Calculated properties

Crystal & Symmetry & Case & Functional & Remark & Result & measured \\
\hline
Mo4 Rh1 V5(101) & No. 123 & 5.9 Å slab & r²SCAN & - & surface energy 3.15 J m⁻² & - \\
NbAs$_{2}$ (niobium diarsenide) & No. 12 & (100) face, 4.1 Å slab & GGA-PBEsol & - & calculated energy band gap 0.00 eV & bulk NbAs2 (C2/m): band gap 0 eV (a metal, no gap) \\
Ga4 Hf1 Mg4 Rh4 Zr3 & No. 215 & - & r²SCAN & - & enthalpy of formation -0.60 eV atom⁻¹ & - \\
Sc5 Si3 & No. 193 & Pb at the Si position, on 1 of 12 sublattice sites & r²SCAN & - & density of states within about 0.4 eV of the Fermi energy 0.609 states/eV per atom & - \\
MgZnO2 & Cmmm & neutral Zn vacancy (site 2 of 2), 24-atom cell & AK13 & - & calculated widest DOS gap near the Fermi level E$_{F}$ 2.826 eV; calculated ε(lowest unoccupied) − ε(highest occupied) 0.000 eV & MgZnO2 (alloy, P63mc): band gap 4.5 eV (film) \\
Sr6Zn5Al & Cmmm & - & OFR2 & doubtful: it includes the strain energy of another functional's geometry & enthalpy of formation -0.14 eV atom⁻¹ & - \\
Br6 Rb2 Zr1 & No. 87 & neutral Br vacancy defect (5-fold site), 36-atom host supercell & r2SCAN+rVV10 & - & net spin magnetisation per cell 1 μ_B; largest atomic spin magnetic moment 0.343 μ_B & - \\
Al1 Ba1 Pd1 Sr1 & No. 160 & - & PET-OMat-S (machine-learned potential) & - & lowest optical phonon frequency at Γ (imaginary shown as negative) 48.72 cm^-1 & - \\
Mo1 Ru3 Si2 & No. 123 & - & AM05 & - & density of states within about 0.4 eV of the Fermi energy 0.468 states/eV per atom & - \\
Pd9 Y2 Zr1 & No. 123 & In at the Pd position (site 4 of 4), on 1 of 18 sublattice sites & GGA-PBEsol & - & substitution energy E$_{sub}$ 0.37 eV & - \\
Al1 Te2 Zr6 & No. 157 & neutral Te self-interstitial, 27-atom host supercell & r²SCAN & - & maximum host-atom displacement Δr$_{max}$ 1.518 Å & - \\
Fe8 Ga1 & No. 139 & - & PBEsol+DMFT & - & largest long-lived d-shell local moment in the paramagnetic state 2.045 μ_B; max. d-shell μ$_{inst}$ 2.482 μ_B & - \\